DFT results

r2SCAN+U gives ruthenium vanadium oxide (RuV$_3$O$_8$) [#12] a largest atomic moment of 1.06 μB, a magnetisation of 0.48 T and a lead of parallel spins over the best other order of 2 meV per magnetic atom.

r2SCAN gives ScMgAl [P-62m] a density of 2.53 g/cm³, an energy above competing phases of 72 meV/atom, a cohesive energy of 3.35 eV/atom and a states at Fermi level of 0.21 per eV per atom.

DD-r2SCANH with spin-orbit coupling gives CuZn2AlSe4 [I-4] a theoretical band gap of 2.45 eV.

When CuH (wurtzite, P63mc) is measured, the density is 6.39 g/cm³. r2SCAN+rVV10 predicts that copper(I) hydride [#225] has a density of 7.60 g/cm³, a cohesive energy of 2.99 eV/atom and a states at Fermi level of 0.013 per eV per atom.

r2SCAN+U predicts that lithium cobalt oxide (Li$_3$Co$_5$O$_{10}$) [#12] has a volume of 9.0 Å³ per atom.

a learned potential, which relaxed it where DFT didn't gives Sr3CoWO8 [Cm] a volume, as a learned potential alone relaxes it of 14.57 Å³ per atom, a formation energy, as a learned potential alone relaxes it of -2.479 eV per atom and an energy above rivals, as a learned potential alone relaxes it of 132 meV per atom.

r2SCAN predicts that ScAuIn intermetallic [#189] (non-spin-polarized) has a theoretical band gap of 0.00 eV.

r2SCAN+rVV10 predicts that rubidium aluminum antimonide (RbAlSb$_2$) [#9] has a formation energy of -0.42 eV per atom.

r2SCAN+U gives sodium iron oxide (Na$_5$Fe$_3$O$_8$) [#10] a volume of 10.7 Å³ per atom.

r2SCAN+U predicts that Ba$_4$Co$_2$O$_3$(PO$_4$)$_2$ [#166] has a volume of 14.5 Å³ per atom.

r2SCAN+U gives FeVSiO$_5$ [#15] a largest atomic moment of 3.99 μB, a magnetisation of 0.39 T and a lead of parallel spins over the best other order of -134 meV per magnetic atom.

HSEsol gives Sr$_2$PI [#166] a volume of 33.6 Å³ per atom.

PBE predicts that RbAu4In2 [I4/mcm] has a net magnetic moment of 0.00 μB per atom.

r2SCAN+rVV10 predicts that VSi$_2$O$_6$ [#2] has a density of 3.09 g/cm³, an energy above competing phases of 32 meV/atom and a cohesive energy of 6.42 eV/atom.

r2SCAN gives CsNa2Mn3As3 [P4/nmm] a density of 4.25 g/cm³, an energy above competing phases of 31 meV/atom, a cohesive energy of 2.99 eV/atom and a states at Fermi level of 0.15 per eV per atom.

Experiment gives LiPO3 (P21/c) a volume of 11.91 Å³/atom (diffraction). r2SCAN predicts that lithium metaphosphate [#91] has a volume of 13.4 Å³ per atom.